AuAg9In2 in P4/mmm, +2.4% biaxial strain in the (100) plane / MACE-MPA-0 (machine-learned potential) / volume: 18.8 Å^3/atom
NaCl-type zirconium monosulfide / DFT-LDA / volume: 16.8 Å^3/atom [measured: ZrS (P4/nmm): volume 19.88 Å³/atom (diffraction)]
Pb3SrNb2O9 in P-3m1 / r2SCAN+rVV10 (remark: doubtful) / hole effective mass (harmonic mean over directions): 0.639 mₑ
Zr3Si3N8 in R3 / DFT (PBEsol) (remark: without LO-TO splitting) / maximum zone-center phonon frequency (no LO-TO splitting): 888 cm⁻¹
sodium ferrite (NaFeO2) in C2/m, +1.5% biaxial strain in the (001) plane / DFT (PBE) / volume: 11.1 Å^3/atom [measured: unstrained NaFeO2 (Pna21): volume 13.60 Å³/atom (diffraction)]
PtNi3Ge4 in R3, on the lattice of PtNi3Si4 / DFT-LDA / average DOS within approximately ±0.2 eV of the Fermi level: 0.332 states/eV per atom
TiGe in P6_3/mmc / PET-MAD-S 1.6 (machine-learned potential) / volume: 21.7 Å^3/atom
Ca2SrTi3O9 in Amm2 / rigid-ion Morse (force field) (remark: doubtful) / lowest zone-centre optic mode frequency (negative when imaginary): 82.68 cm⁻¹